1. LiIr3 in Imm2, (100) surface, 4.0 Å film: optB88-vdW calculated band gap 0.0 eV
2. hexagonal CdZnS2(10-10) surface in P63mc, 3.5 Å film: HSE06 hybrid DFT VBM depth below vacuum 6.4 eV
3. Ga4Te2SeS, sheet: DFT (PBEsol) (remark: doubtful) electron affinity χ 3.9 eV
4. orthorhombic Mn2CuSn(100) surface in Ama2, 8.6 Å film: DFT-LDA magnetic moment per atom 1.5 μ_B/atom
5. PdSe2 in Pa-3, (100) surface, 12.4 Å film: DFT-LDA density of states N(E) averaged over approximately EF ± 0.2 eV 0.467 states/eV per atom
6. rhombohedral Li2ZrTeO6 in R3, neutral Li vacancy (site 1 of 2), 40-atom cell: SCAN calculated max. energy gap near EF 3.566 eV, calculated gap between the highest occupied and lowest unoccupied levels 0.000 eV; vs experimental value: undoped Li2ZrTeO6 (R3): band gap 4.06 eV
7. trigonal Ge2Sb2Se5 in P-3m1, free-standing 2D crystal, 2 layers: r2SCAN+rVV10 electron affinity χ 4.6 eV
8. tetragonal NiAl2 in I4/mmm, Ge on the Al site, 1 in 18: DFT (PBEsol) density of states N(E) averaged over approximately EF ± 0.4 eV 0.292 states/eV per atom
9. trigonal SrMn2As2 in P-3m1, neutral As-on-Mn antisite defect, under -1.6% of biaxial strain in the (0001) plane (on the ordered crystal's own axes), 30-atom cell, from the pure elements: DFT-LDA (remark: doubtful: it includes the strain energy of another functional's geometry) E_form 0.4 eV
10. cubic ZnCd3O4 in P-43m: DFT-LDA enthalpy of formation -1.3 eV/atom
11. γ-CuI in F-43m, neutral F interstitial, 32-atom cell: DFT (PBEsol) maximum atomic displacement in the host lattice 0.267 angstrom
12. trigonal lanthanum oxyselenide(11-20) surface in P-3m1, 4.0 Å film: HSE06@PBE VBM depth below vacuum 5.1 eV
13. orthorhombic Si4CGe3 in Amm2, neutral Ge vacancy (site 2 of 2), 32-atom cell: DFT (PBEsol) density of states N(E) averaged over approximately EF ± 0.4 eV 0.194 states/eV per atom
14. WMoSi2 in P-3m1, (10-10) surface, 5.4 Å film: PW91 density of states N(E) averaged over approximately EF ± 0.2 eV 0.829 states/eV per atom
15. orthorhombic NiCo2Si6(100) surface in Immm, 3.8 Å film: DFT (PBEsol) density of states N(E) averaged over approximately EF ± 0.2 eV 0.532 states/eV per atom
16. Fe2Co in Fmmm, (010) surface, 6.0 Å film: MEAM (force field) surface energy γ 2.3 J/m^2
17. orthorhombic HfZrN(100) surface in Pmn21, 8.2 Å film: DFT (PBE) surface energy γ 2.2 J/m^2
18. rhombohedral La4HfZr2O12 in R-3: MACE-MPA-0 (machine-learned potential) enthalpy of formation -3.6 eV/atom
19. SiGe in Pmma: PET-OMAD-S (machine-learned potential) average volume per atom 21 Å^3/atom
20. cubic zinc telluride in F-43m: DFT (PBEsol) (remark: doubtful: it includes the strain energy of another functional's geometry) enthalpy of formation -0.4 eV/atom; vs experimental value: formation enthalpy -120 kJ/mol (298 K, thermochemical tables)
21. tetragonal K4NaCl5(001) surface in I4/m, 6.1 Å film: DFT (PBEsol) electron affinity χ 1.3 eV
22. Sn2S3Se in Cm, sheet, 1 layer: MS2 (remark: doubtful) VBM depth below vacuum 6.5 eV
23. β-yttrium pyrosilicate: PBE0@PBE calculated band gap 7.5 eV
24. rhombohedral CdZnSnGeO6 in R3: DFT (PBE) enthalpy of formation -1.4 eV/atom
25. Ta2Nb4CN2 in C2: r2SCAN meta-GGA density of states N(E) averaged over approximately EF ± 0.4 eV 0.335 states/eV per atom, energy of mixing ΔE_mix (reference states: Ta6CN2 and Nb6CN2, both in space group P-31m) -3.658 meV/atom
26. rock-salt InP in Fm-3m, (110) surface, 3.9 Å film: DFT (PBE) density of states N(E) averaged over approximately EF ± 0.2 eV 0.278 states/eV per atom
27. CdI2-type magnesium iodide, free-standing 2D crystal, 1 layer: PW91 hole effective mass (harmonic mean over directions) 0.601 m_0
28. TiZrSnS6, free-standing 2D crystal: WC electron affinity χ 5.6 eV
29. trigonal YScAlN3 in P3m1: DFT (PBEsol) (remark: doubtful: it includes the strain energy of another functional's geometry) enthalpy of formation -1.7 eV/atom
30. hexagonal NbSSe in P-6m2, neutral Nb vacancy (next to 6 Se), 24-atom cell, from the pure elements: MACE-MPA-0 (machine-learned potential) (remark: doubtful: it includes the strain energy of another functional's geometry) E_form 4.4 eV
31. tetragonal CoNi2S4 in I41/amd, neutral S vacancy, 28-atom cell: DFT (PBEsol) (remark: doubtful: the average over energy may be far from the value at the Fermi level itself, and can even change the other way) density of states N(E) averaged over approximately EF ± 0.4 eV 0.541 states/eV per atom
32. hexagonal Ga2SeS in P-6m2: optB88-vdW calculated max. energy gap near EF 0.900 eV, calculated gap between the highest occupied and lowest unoccupied levels 0.900 eV